1. MgB4 (magnesium tetraboride) [No. 62]: DFT (PBEsol) volume 8.8 A^3/atom; vs experiment: volume = 9.04 Å³/atom (diffraction)
2. TiZnGa2 [No. 123]: optB86b-vdW volume 14.9 A^3/atom
3. Ir8Ni [No. 139], under uniaxial strain of +0.75% in the [100] direction: DFT (r2SCAN) volume 13.9 A^3/atom
4. PbGeP2 [No. 122]: PET-OMat-S (machine-learned potential) volume 24.8 A^3/atom
5. ZrCr2Pd9 [P4/mmm]: PET-OMat-S (machine-learned potential) volume 15.4 A^3/atom
6. UCuGa [No. 194]: TM volume 16.8 A^3/atom
7. Ru2Ni4CoCu [C222]: hybrid DFT (HSE06) volume 11.2 A^3/atom
8. Ag9InSn2 [No. 187], +3% biaxial strain parallel to (0001): DFT (PBEsol) volume 19.2 A^3/atom